Simulation summary

Compound  Symmetry  Case  observed  Theory  Remark  Calculated E$_{g}$^dir [eV]
SiGeO4  F-43m  -  -  GW (G₀W₀@PBE)  -  7.846
anatase (TiO$_{2}$)  -  uniaxially strained by -1% along [110]  unstrained TiO2 (anatase, I41/amd): smallest direct gap 3.5 eV  DFT-PBE  -  2.356
Co$_{2}$CdO$_{4}$  Pmmn  -  -  DFT-PBE  -  0.393
Cr$_{2}$AgK$_{3}$O$_{8}$  P-3m1  cell parameters taken from K$_{3}$NaCr$_{2}$O$_{8}$  -  hybrid DFT (HSE06)  -  3.499
ordered ScAl$_{0.5}$Ga$_{0.5}$O$_{3}$  R-3  at p = 15 GPa  -  PBE0  -  7.093
GaAlSb2  P3m1  +1.5% uniaxial strain along [11-20]  -  PBE+D3  -  0.226
ordered Mg$_{2}$Si$_{0.5}$Ge$_{0.5}$  R-3m  (0001) plane strained biaxially by +1.6%  -  PBE0@PBE  -  1.844
NaCl-type BaTe  -  -  -  HSE06@PBE  -  2.692
beta-CuCl  -  uniaxially strained by +0.8% along [1-100]  unstrained CuCl (F-43m): band gap 3.4 eV (direct)  GFN1-xTB (tight binding)  -  1.786
Si$_{3}$N$_{4}$  I-43d  cell parameters taken from Ge$_{3}$N$_{4}$  unstrained Si3N4 (γ, spinel, Fd-3m): band gap 5.05 eV (direct)  PBE0@PBE  -  4.714
orthorhombic BaI$_{2}$  Pnma  (001) plane strained biaxially by +4.5%  -  PBE0@PBE  -  5.280
GeSi$_{2}$  P3m1  (11-20) plane strained biaxially by -1.6%  -  GFN1-xTB (tight binding)  -  0.996
InSbSeTe$_{2}$  -  freestanding sheet  -  hybrid DFT (HSE06)  -  1.201
TaScSr$_{2}$O$_{6}$  Amm2  [001]–[100] shear strain: +5.4%  -  vdW-DF  doubtful: the cell may not be fully relaxed  1.553
Bi$_{2}$O$_{3}$  Fd-3m  -  Bi2O3 (β, tetragonal, P-421c): band gap 2.58 eV  rev-vdW-DF2  -  2.465
GaAgCl$_{4}$  C2/m  -  -  DFT-PBE  -  1.978
LiNaSiH$_{6}$  F-43m  uniaxially strained by -0.5% along [111]  -  GW (G₀W₀@PBE)  -  4.241
BeCo2O3  Imm2  -  -  WC  doubtful: the gap is so narrow that the bands may be crossed or inverted  0.088
Li2TaSbO6  R3  -  -  HSE06@PBE  -  5.367
ordered Mg$_{0.5}$Zn$_{0.5}$O  R-3m  (0001) plane strained biaxially by +2.4%  Mg0.5Zn0.5O (alloy, P63mc): band gap 4.5 eV (film)  DFT-PBE  -  2.818
rhombohedral TiBaO$_{3}$  -  uniaxial [0001] strain of +1.6%, laterally clamped  unstrained TiBaO3 (tetragonal, P4mm): smallest direct gap 3.13 eV (single crystal, 298 K, from k^2 extrapolation, optical absorption edge)  GW (G₀W₀@LDA)  -  4.550
Rb$_{2}$O  R-3m  -  -  DFT (r2SCAN)  -  0.707
ordered Sn$_{0.25}$Si$_{0.75}$C  P-43m  uniaxial [111] strain of -3.6%, laterally clamped  -  GW (G₀W₀@PBE)  -  2.344
BiCl$_{3}$  -  freestanding sheet, -1.6% in-plane uniaxial strain perpendicular to the shortest lattice vector  -  DFT-PBE  -  3.392
Ca$_{3}$SiSe  Imma  (001) plane strained biaxially by -2%  -  DFT-PBEsol  -  0.296
monoclinic Y$_{2}$O$_{3}$  -  -  Y2O3 (cubic, Ia-3): band gap 5.6 eV  DFT (LDA)  -  4.078
ordered Cd$_{0.75}$Hg$_{0.25}$Te  P3m1  -  Cd0.75Hg0.25Te (alloy, F-43m): optical gap 1.15 eV (film, electrodeposited as x = 0.72, annealed at 300 C with Hg loss, optical absorption)  PBE+D3(BJ)  -  0.248
SnHfS$_{4}$  P-3m1  uniaxially strained by +0.8% along [11-20]  -  optB88-vdW  -  1.770
CuAgBr$_{2}$  R3m  uniaxially strained by +1.5% along [0001]  -  GFN1-xTB (tight binding)  -  2.079
ordered Zr$_{0.5}$Ti$_{0.5}$O$_{2}$  I-4m2  (001) plane strained biaxially by +1%  unstrained Zr0.5Ti0.5O2 (alloy, Pbcn): band gap 3.65 eV (diffuse reflectance at room temperature)  DFT (LDA)  -  2.459
ordered CdSe$_{0.5}$Te$_{0.5}$  P3m1  cell parameters taken from Hg$_{2}$SeTe  -  mBJ  -  1.389
ordered ZnSn$_{0.5}$Ge$_{0.5}$O$_{3}$  R3  (0001) plane strained biaxially by +1.2%  -  PBE+rVV10L  -  2.053